Within bond-order (force field), ZnTe in P63mc (-1% biaxial strain in the (0001) plane) is found to have an energy relative to the unstrained cell of 1.748 meV/atom and a mean in-plane stress, positive in tension of -1.038 GPa.

Within PBEsol+D3, H5AsCl2 in Imm2 is found to have a lowest optical phonon at the zone centre (negative if imaginary) of 26.07 cm⁻¹.

SrBiFeNbO6 in R3 was studied in hybrid DFT (HSE06), where its volume equals 13 Å³ per atom.

Within DFT-PBEsol, NbIrSi in F-43m is found to have a mean electron mass of 0.19 electron masses.

KCrTeO6 in P312 (at 5 GPa) was studied in DFT (r2SCAN), where its mean electron mass equals 3.77 electron masses.

Co2AlSi2 in P-3m1 was studied in MS0, where its volume equals 12 Å³ per atom.

Within PET-OMat-S (machine-learned potential), Li2CdSiS2Te2 in C2 is found to have an energy of formation of -0.7 eV per atom.

BAl3P2As2 in Cmm2 was studied in hybrid DFT (HSE06), where its energy of formation equals -0.4 eV per atom.

Within AM05, Zr3Ni4 in I4/mmm (remark: doubtful: it includes the strain energy of another functional's geometry) is found to have an energy of formation of -0.3 eV per atom.

Within DFT (r2SCAN), Sc2Al3BN6 in R3 (+3% biaxial strain in the (0001) plane) is found to have a volume of 11 Å³ per atom.

ErSnO in P4/nmm was studied in hybrid DFT (HSE06), where its net moment equals 1.0 μB per atom.

Ba3CaO4 in Cmmm was studied in DFT-PBEsol, where its bulk modulus equals 83 GPa.

Ti2Nb2Cr6CoNi in P2/m was studied in DFT-PBEsol, where its energy of formation equals -0.1 eV per atom.

C7H11NO5 in P-1 (-1% uniaxial strain along [010]) was studied in rVV10 (remark: doubtful), where its hole mass (harmonic mean over directions) equals 6.057 m_e.

ZnPtSn in F-43m was studied in DFT (r2SCAN), where its energy of formation equals -0.5 eV per atom.

Within r²SCAN+rVV10, C6H10N4O in P-1 (at 0.5 GPa) is found to have a mean electron mass of 2.51 electron masses.

C14 Laves phase TiCr2 (-3% biaxial strain in the (0001) plane) was studied in MS1, where its volume equals 13 Å³ per atom. Measurements on unstrained TiCr2 (P63/mmc) find a volume of 14.05 Å³/atom (diffraction).

BaScLiTe3 in P21/m was studied in DFT (r2SCAN), where its volume equals 32 Å³ per atom.

HfTiZr2Pt2Si6 in Cm was studied in SevenNet-l3i5 (machine-learned potential) (remark: without LO-TO splitting), where its top optical phonon equals 408 cm⁻¹.

Ni2In3 in P-3m1 (-1.5% uniaxial strain along [11-20]) was studied in v2-sregTM, where its density of states within about 0.2 eV of the Fermi level equals 0.334 states/eV per atom.

MgGeIn2O5 in P3m1 was studied in r²SCAN+rVV10, where its density equals 5.994 g/cm³, its mean distance to the nearest neighbour equals 2.167 Å, its lattice constant a equals 3.266 Å, its lattice constant c equals 12.19 Å and its mean distance from the Mg site to its 6 nearest neighbours equals 2.190 Å.

Within SG4, RuGa in Immm is found to have a density of states within about 0.2 eV of the Fermi level of 0.749 states/eV per atom and a mean Fermi velocity of 4.253 10⁵ m/s.

Within GW (G₀W₀@PBE), Ca2AsI in P3m1 (+2.25% shear strain between [0001] and [1-100]) is found to have a calculated smallest direct gap of 2.963 eV.

Hf2ZrTaW4Si4 in Amm2 was studied in DFT (r2SCAN), where its calculated band gap equals 0.0 eV.